Simulation summary

Compound  Symmetry  Case  Method  Theoretical energy band gap [eV]  measured
nitronium nitrate (N2O5)  P63/mmc  -  GW (G0W0@HSE06)  6.1  -
monoclinic NO  P21/c  -  HSE06+D3(BJ)  4.3  -
BiSF  P3m1  -  BLYP+D3  1.4  -
Sr3SiO  Pnma  +1.5% shear strain between [100] and [010]  HSE  0.8  Sr3SiO (Pnma): optical gap 0.84 eV (from a Tauc plot for a direct gap, at room temperature, by diffuse reflectance, on a pressed powder)
HfZr2N3  P21/m  -  HSE  0.0  -
tetragonal Sc4Sb2PSe  P4/mmm  with the lattice vectors of Sc4As2PSe  HSE  0.0  -
monoclinic Sr2LaTaO6  C2/m  biaxially strained by -1% in the (001) plane  HSE  5.1  -
Y2ScInN4  Pmmm  -  HSE  1.8  -
hexagonal Ga4SiC4  P63mc  biaxially strained by +0.75% in the (0001) plane  HSE  1.7  -
rhombohedral Ga5N2As3  R3m  with the lattice vectors of Ga5N2P3  AM05  0.0  -
orthorhombic TaNbNi2Si2  Pmn21  at a pressure of 16 GPa  mBEEF  0.0  -
cubic MnPtPdAl  F-43m  at a pressure of 4 GPa  LDA  0.0  -